Simulation summary

* cubic TiIrZn2 (space group F-43m, #216), Ta replacing Ti, substituted fraction x = 1/8: r2SCAN density of states within about 0.4 eV of the Fermi energy 0.596 states/eV per atom
* Sr3Au4Al2 (space group C2/m), (010) surface, 9.1 Å film: HSE06 density of states within about 0.2 eV of the Fermi energy 0.395 states/eV per atom
* Cs2NaTlF6 (space group Fm-3m), neutral Na interstitial, 40-atom cell: PBEsol+D3(BJ) (remark: doubtful) M_tot per cell 0.001 μB, largest local spin magnetic moment μ_spin 0.000 μB
* InAsS3, Ti replacing As in a sheet, substituted fraction x = 1/4: r2SCAN substitution energy E_sub -3.42 eV
* rhombohedral Co5Te6 (space group R-3, #148): PET-OMat-S (machine-learned potential) G_VRH 43.24 GPa, Hill Young's modulus EH 111.2 GPa, elastic constant C11 146.8 GPa, elastic constant C12 58.03 GPa, elastic constant C13 60.09 GPa, elastic constant C33 128.5 GPa
* angelellite (Fe4As2O11): HSE06 (remark: not the ground state) cell parameter a 5.068 Å, b-axis lattice constant 6.497 Å, c-axis lattice parameter 6.648 Å [measured: a = 6.461, b = 6.594, c = 5.036 Å (X-ray diffraction, on the paper's own axes)]
* Pd2TeSe6 (space group P-31m), (0001) surface, 9.7 Å film: PET-MAD-S 1.6 (machine-learned potential) surface formation energy 0.04 J m⁻²
* trigonal HfTiGe (space group P31m, #157): r2SCAN cell parameter a 7.048 Å, c-axis lattice parameter 3.695 Å